Computed values

Task: estimate the PBEsol result for Ni3Cd3AlAs (space group Pmm2) (at 5 GPa).
Answer: lattice constant a 3.525 Å, b-axis lattice constant 8.165 Å, unit-cell edge length c 4.085 Å, ρ 8.691 g cm⁻³, mean NN distance 2.555 Å and smallest first-neighbour distance of nickel 2.494 Å

Task: estimate the PBE result for Er3Co13C2 (space group P6/mmm).
Answer: lattice constant a 4.950 Å and unit-cell edge length c 10.59 Å

Q: What does PBE give for AuGaTe2 (space group I4/mcm, No. 140)?
A: The lattice constant a is 7.652 Å, the unit-cell edge length c is 6.910 Å, the ρ is 8.567 g cm⁻³ and the mean NN distance is 2.857 Å.

Task: estimate the PBE+U result for Eu3Zn6Ge2 (space group Im-3m, No. 229).
Answer: lattice constant a 9.802 Å

Q: What does PBE+U give for NaFe5F12 (space group Cmmm)?
A: The lattice constant a is 6.826 Å, the b-axis lattice constant is 6.913 Å and the unit-cell edge length c is 9.821 Å.

Task: estimate the PBEsol result for MgCuO2 (space group P3m1, No. 156) (P3m1 order with 25% unlike pairs).
Answer: lattice constant a 3.234 Å, unit-cell edge length c 10.18 Å, ρ 4.318 g cm⁻³ and mean NN distance 1.948 Å

Q: What does r2SCAN give for TaNbW5Mo (space group R3m) (-1.6% biaxial strain in the (0001) plane)?
A: The lattice constant a is 4.453 Å, the unit-cell edge length c is 22.51 Å, the ρ is 16.62 g cm⁻³, the mean NN distance is 2.729 Å, the smallest first-neighbour distance of niobium is 2.735 Å and the longest center-to-vertex distance in the Nb coordination polyhedron is 2.862 Å.

Q: What does PBE give for Si5GeP8 (space group Pm) (+3% biaxial strain in the (010) plane)?
A: The lattice constant a is 9.896 Å, the b-axis lattice constant is 3.574 Å, the unit-cell edge length c is 9.920 Å, the ρ is 2.512 g cm⁻³, the mean NN distance is 2.281 Å and the smallest first-neighbour distance of germanium is 2.354 Å.

Q: What does PBEsol give for Cu4In3GaO8 (space group P-3m1, No. 164) (+0.75% biaxial strain in the (0001) plane)?
A: The lattice constant a is 3.249 Å, the unit-cell edge length c is 23.00 Å, the ρ is 6.290 g cm⁻³, the mean NN distance is 1.908 Å, the smallest first-neighbour distance of copper is 1.827 Å and the longest center-to-vertex distance in the Cu coordination polyhedron is 1.828 Å.

Task: estimate the PBE result for copper zinc tin sulphide (space group I-42m, No. 121).
Answer: lattice constant a 5.467 Å, unit-cell edge length c 10.97 Å, ρ 4.450 g cm⁻³, mean NN distance 2.346 Å, smallest first-neighbour distance of zinc 2.375 Å and longest center-to-vertex distance in the Zn coordination polyhedron 2.375 Å
When it is measured, a = 5.427, c = 10.848 Å (kesterite, powder, X-ray diffraction) and the density is 4.567 g/cm³ (kesterite, powder, X-ray density, X-ray diffraction).

Q: What does PBE give for KMnS2 (space group C2/c, No. 15)?
A: The lattice constant a is 7.116 Å, the b-axis lattice constant is 11.50 Å, the unit-cell edge length c is 5.242 Å, the ρ is 2.640 g cm⁻³, the mean NN distance is 2.470 Å and the ∠(a, c) of the conventional cell is 111.9 degrees.

Q: What does r2SCAN give for ThPd (space group Pnma, No. 62) (+1.5% biaxial strain in the (001) plane)?
A: The lattice constant a is 7.417 Å, the b-axis lattice constant is 4.643 Å, the unit-cell edge length c is 5.712 Å, the ρ is 11.43 g cm⁻³, the mean NN distance is 2.966 Å and the smallest first-neighbour distance of thorium is 2.975 Å.
In experiments on ThPd (Pnma), a = 7.249, b = 4.571, c = 5.856 Å (diffraction, on the paper's own axes).

Q: What does LDA give for Pb2TiHfO6 (space group Pmm2, No. 25) (-1% biaxial strain in the (001) plane)?
A: The lattice constant a is 3.942 Å, the b-axis lattice constant is 7.796 Å, the unit-cell edge length c is 4.188 Å, the ρ is 9.506 g cm⁻³, the mean NN distance is 2.023 Å and the smallest first-neighbour distance of titanium is 1.773 Å.

Task: estimate the PBE result for Nb3TiO8 (space group C2/m, No. 12) (-3% biaxial strain in the (001) plane).
Answer: lattice constant a 9.423 Å, b-axis lattice constant 5.776 Å, unit-cell edge length c 5.027 Å, ρ 5.519 g cm⁻³, mean NN distance 2.012 Å and smallest first-neighbour distance of titanium 2.004 Å

Task: estimate the PBEsol result for Ti2V4TaNbSi8 (space group Amm2, No. 38) (-2.4% uniaxial strain along [100]).
Answer: lattice constant a 7.772 Å, b-axis lattice constant 6.303 Å, unit-cell edge length c 9.124 Å, ρ 5.929 g cm⁻³, mean NN distance 2.548 Å and smallest first-neighbour distance of tantalum 2.600 Å

Q: What does PBEsol give for GeSiO4 (space group Pmn21, No. 31)?
A: The lattice constant a is 2.781 Å, the b-axis lattice constant is 8.651 Å, the unit-cell edge length c is 4.302 Å, the ρ is 5.285 g cm⁻³, the mean NN distance is 1.813 Å and the smallest first-neighbour distance of silicon is 1.790 Å.

Task: estimate the PBE+D3(BJ) result for NbPCl (space group P-6m2, No. 187).
Answer: lattice constant a 3.126 Å, unit-cell edge length c 12.72 Å, ρ 4.915 g cm⁻³ and mean NN distance 2.529 Å

Q: What does PBE give for VAlO3 (space group R3c, No. 161) (no spin)?
A: The lattice constant a is 4.903 Å, the unit-cell edge length c is 13.45 Å, the ρ is 4.479 g cm⁻³ and the mean NN distance is 1.898 Å.

Task: estimate the LDA result for ZrSiC2 (space group Cm, No. 8).
Answer: lattice constant a 27.29 Å, b-axis lattice constant 3.257 Å, unit-cell edge length c 5.471 Å, ρ 4.909 g cm⁻³, mean NN distance 1.949 Å and ∠(a, c) of the conventional cell 94.46 degrees

Task: estimate the r2SCAN result for AuAg2CuIn12 (space group Pmm2) (-1.6% biaxial strain in the (100) plane).
Answer: lattice constant a 4.758 Å, b-axis lattice constant 5.878 Å, unit-cell edge length c 13.78 Å, ρ 7.991 g cm⁻³, mean NN distance 2.786 Å and smallest first-neighbour distance of gold 2.776 Å

Task: estimate the PBEsol result for Sc2AlGaO6 (space group Cm, No. 8).
Answer: lattice constant a 12.70 Å, b-axis lattice constant 3.140 Å, unit-cell edge length c 5.892 Å, ρ 4.084 g cm⁻³, mean NN distance 1.859 Å and ∠(a, c) of the conventional cell 102.1 degrees

Q: What does r2SCAN give for Ge3Si8C (space group Cm) (-1.5% uniaxial strain along [100])?
A: The lattice constant a is 8.752 Å, the b-axis lattice constant is 3.771 Å, the unit-cell edge length c is 14.97 Å, the ρ is 3.192 g cm⁻³, the mean NN distance is 2.219 Å and the smallest first-neighbour distance of carbon is 1.944 Å.

Task: estimate the r2SCAN result for TaNb2VC2 (space group Cm, No. 8) (+3.6% uniaxial strain along [100]).
Answer: lattice constant a 11.44 Å, b-axis lattice constant 3.047 Å, unit-cell edge length c 5.343 Å, ρ 9.089 g cm⁻³, mean NN distance 2.127 Å and smallest first-neighbour distance of tantalum 2.159 Å

Task: estimate the PBEsol result for antifluorite Mg2Sn (space group Fm-3m) (at 1 GPa).
Answer: lattice constant a 6.693 Å, ρ 3.707 g cm⁻³, mean NN distance 2.898 Å, smallest first-neighbour distance of tin 2.898 Å, longest center-to-vertex distance in the Sn coordination polyhedron 2.898 Å and volumetric strain -2.163 %
When Mg2Sn (Fm-3m) at ambient pressure is measured, the density is 3.591 g/cm³. When Mg2Sn (cubic antifluorite, Fm-3m) at ambient pressure is measured, a = 6.765 Å (300 K, powder X-ray diffraction).